Sn6Ge3Si in R3m, No. 160 (+1.6% equibiaxial strain in (0001), other strain components zero) was studied in GFN1-xTB (tight binding), where its E_strained − E_unstrained equals 5.792 meV per atom and its direction-averaged in-plane stress σip (positive for tension) equals 1.858 GPa.
Ga3AlO6 in Cm was studied in revPBE, where its conduction-band effective mass equals 0.27 m_0.
InGaNSb in R3m, No. 160 was studied in PET-MAD-S 1.6 (machine-learned potential) (remark: doubtful: it includes the strain energy of another functional's geometry), where its enthalpy of formation equals -0.14 eV/atom.
Within DFT (LDA), Mn2RuCo in Pmmm (on the lattice of Mn2FeCo) is found to have a net spin moment of 0.78 μB per atom.
Within GW (G0W0 from PBE), Ga2BP3 in P3m1, No. 156 is found to have a computed band-gap energy of 1.52 eV.
Within SevenNet-l3i5 (machine-learned potential), C14 Laves phase TiFe2 in P63/mmc (-3% biaxial strain in the (0001) plane) is found to have an E_strained − E_unstrained of 5.836 meV per atom and a direction-averaged in-plane stress σip (positive for tension) of -4.139 GPa.
Pb2SSe in R-3m, No. 166 was studied in DFT (PBE), where its density equals 7.646 g/cc, its mean NN distance equals 3.037 Å, its cell parameter a equals 4.321 Å, its c-axis lattice parameter equals 21.17 Å and its mean distance between the lead site and the 6 closest atoms equals 3.056 Å.
HfBaH6 in R-3m, No. 166 (3 GPa) was studied in optB88-vdW, where its DOS within ~0.2 eV of EF equals 0.080 states/eV per atom.
In4NPAs2 in Cm, No. 8 was studied in PET-OMAD-S (machine-learned potential) (remark: without LO-TO splitting), where its highest Γ-point phonon frequency equals 451 cm^-1.
AlCo2V in Fm-3m, No. 225 was studied in DFT (PBEsol), where its net spin moment equals 0.50 μB per atom. When AlCo2V (Fm-3m) is measured, the saturation moment per atom is 0.4875 μB.
Within DFT (LDA), Ca3NSb in Pm-3m, No. 221 is found to have a computed direct band gap of 0.286 eV.
ReNb2WS8 in Pmm2, No. 25 was studied in rev-vdW-DF2, where its enthalpy of formation equals -1.06 eV/atom.